Simulation summary

1. ordered InP0.4As0.6 (I-4m2), -0.8% equibiaxial strain in (110): PET-OMat-S (machine-learned potential) energy relative to the unstrained cell 0.909 meV/atom, mean in-plane stress, positive in tension -0.638 GPa
2. Cd1 F1 Ge1 K1 O3 (P-6m2), using the KSrGeO3F cell parameters: LAK mean electron mass 0.31 electron masses
3. Mg1 S5 Sr4 (I4/mmm): HSE06 lattice constant a 4.202 Å, lattice constant c 29.23 Å, density 3.442 g/cm³, mean distance to the nearest neighbour 2.825 Å
4. Pt1 Rh2 Y3 (P4/mmm), using the Sc3Rh2Pt cell parameters: r2SCAN (remark: doubtful) density of states within about 0.2 eV of the Fermi level 0.368 states/eV per atom
5. Ba2Ag4In3Ga (P-4m2): PBEsol density 7.375 g/cm³, mean distance to the nearest neighbour 2.932 Å, lattice constant a 4.735 Å, lattice constant c 11.25 Å, mean distance from the Ag site to its first shell of neighbours 2.764 Å
6. C16H2Br2F10N4 (P-1), P = 2 GPa: rVV10 (remark: doubtful) hole mass (harmonic mean over directions) 2.820 m_e
7. NiPtSi2 (Pmc21), on the lattice of IrPtSi2: PBEsol elastic Debye temperature 377.0 K
8. C7H4Cl2O (P21): r2SCAN+D3(BJ) (remark: without LO-TO splitting) top optical phonon 3210 cm⁻¹
9. Ni2 Sn4 Zn1 (R-3m): OFR2 computed band gap 0.00 eV
10. Mo3 S5 Ta1 Te3 (Pm): r2SCAN+D3(BJ) energy of formation -0.80 eV per atom
11. Cr1 Fe1 Ir2 (Pmmm), +3% equibiaxial strain in (001), other strain components zero: HSE06 computed band gap 0.00 eV
12. O4 Pb2 Ti1 (I4/mmm), P = 3 GPa: TM computed band gap 1.35 eV
13. C10H10F6IN2P (C2/m): r2SCAN+D3(BJ) lattice constant a 13.63 Å, lattice constant b 6.580 Å, lattice constant c 8.164 Å, density 2.025 g/cm³, mean distance to the nearest neighbour 1.263 Å, β of the conventional cell 105.6 ° [observed: a = 13.683, b = 6.749, c = 8.405 Å (single crystal, 170 K, single-crystal X-ray diffraction, on the paper's own axes)]
14. tungsten disulfide (P-6m2): LDA mean electron mass 0.61 electron masses
15. AgAlS2 (Pna21), +3% uniaxial strain along [001]: HSE12s volume 21.7 Å³ per atom [observed: unstrained AgAlS2 (P3m1): volume = 18.14 Å³/atom (diffraction)]
16. Al1 As8 Ga1 In6 (Amm2): MACE-MPA-0 (machine-learned potential) volume 28.1 Å³ per atom
17. Na1 Nb1 O6 W1 (P-421m), +1% equibiaxial strain in (001): r2SCAN (remark: doubtful) mean electron mass 0.90 electron masses
18. Ni1 O6 Sr2 Te1 (Immm), moments aligned in the same direction: PBEsol net moment 0.19 μB per atom
19. Hf1 Sb1 V1 (I4/mmm): vdW-DF-cx computed band gap 0.00 eV
20. Ag1 Mg1 Pd1 Zr1 (F-43m): MS-B86bl energy of formation -0.45 eV per atom
21. Bi2 Ga1 Hf3 Zr3 (P-62m): HSE06 density of states within about 0.2 eV of the Fermi level 0.254 states/eV per atom
22. Ga6 N1 P5 (P3m1), +1% equibiaxial strain in (0001), other strain components zero: PET-OMat-S (machine-learned potential) energy relative to the unstrained cell 2.335 meV/atom, mean in-plane stress, positive in tension 1.882 GPa
23. Pb2 S5 Zn3 (R3m), P = 3 GPa: r2SCAN0 computed band gap 1.91 eV
24. Ti2Fe2Ir2SnAl (P-4m2), -1% uniaxial strain along [110]: r2SCAN volume 14.1 Å³ per atom
25. S7 Sb2 (P-1), -2% equibiaxial strain in (001): rev-vdW-DF2 volume 25.1 Å³ per atom
26. GdPt3Ge (P4mm): PBEsol density of states within about 0.2 eV of the Fermi level 0.459 states/eV per atom, spin polarisation near the Fermi level -8.36 %, shear modulus (Hill average) 55.37 GPa, Young's modulus (Hill average) 146.0 GPa, elastic constant C11 216.6 GPa, elastic constant C12 102.3 GPa
27. C4H6N2Se2Ge (Pmmn): DD-r2SCANH computed smallest direct gap 5.969 eV
28. Co1 Fe7 (Pmmm): PBEsol+DMFT largest lasting moment of a d shell in the paramagnet 2.161 μB, largest instantaneous moment of a d shell 2.543 μB
29. Ga2SeS, sheet: r2SCAN (remark: doubtful) electron affinity 3.49 eV
30. BaZn3Si (P4/nmm): PBEsol (remark: without LO-TO splitting) top optical phonon 278 cm⁻¹
31. Ir1 Li1 Si1 Zr1 (F-43m): HSE06 computed smallest direct gap 2.805 eV
32. Hf1 Si3 Ti2 (C2/c): PET-OMat-S (machine-learned potential) bulk modulus 148 GPa